Calculated properties

formula & symmetry & case & functional & remark & result & experimental value \\
\hline
rhombohedral MnGe$_3$Te$_4$ & R$\bar{3}$m, No. 166 & - & DFT-LDA & - & calculated band gap 0.0 eV & - \\
tetragonal NiBiNO & P4/nmm, No. 129 & - & GGA-PBEsol & - & energy of formation -0.2 eV/atom & - \\
SrCaFeH6 & F-43m & - & GGA-PBEsol & without LO-TO splitting & top optical phonon 1699 cm-1 & - \\
cubic Ba$_2$SrIrO$_6$ & Fm$\bar{3}$m, No. 225 & - & MS2 & - & net moment 0.3 μB/atom & - \\
monoclinic VSi$_4$C$_4$Sn & Cm, No. 8 & same cell size and shape as PbSi$_4$C$_4$Sn & GGA-PBEsol & - & net moment 0.1 μB/atom & - \\
tetragonal TiNiCo$_2$ & P4/mmm, No. 123 & - & r2SCAN meta-GGA & doubtful & density 8.052 g/cm³; mean distance to the nearest neighbour 2.504 Å; lattice constant a 3.542 Å; lattice constant c 3.689 Å; mean distance from the Ni site to its 12 nearest neighbours 2.540 Å & - \\
monoclinic Ba$_2$Cd$_4$Si$_3$GeO$_{14}$ & Pm, No. 6 & - & MACE-MPA-0 (machine-learned potential) & - & volume 17 Å³/atom & - \\
orthorhombic InGeTe$_2$ & Imma, No. 74 & - & PET-MAD-S 1.6 (machine-learned potential) & - & bulk modulus 43 GPa & - \\
tetragonal BaLaFeTaO$_6$ & I$\bar{4}$, No. 82 & - & PET-OMat-S (machine-learned potential) & - & volume 14 Å³/atom & - \\
tetragonal Ni$_3$PdPt$_4$Pb$_4$ & I4mm, No. 107 & - & BLYP & - & density of states within about 0.4 eV of the Fermi level 0.798 states/eV per atom & - \\
Ni6AlTe2 & I4mm & +3% uniaxial strain along [001], other dimensions held & r2SCAN meta-GGA & - & mean distance to the nearest neighbour 2.510 Å; shortest distance from Ni to its first shell of neighbours 2.487 Å; longest distance from Ni to its first shell of neighbours 2.788 Å & - \\
CdZn3S4 & P-4m2 & - & r²SCAN-L & - & calculated smallest direct gap 1.963 eV & Cd0.25Zn0.75S (alloy, P63mc): band gap = 3.2 eV (film, optical absorption) \\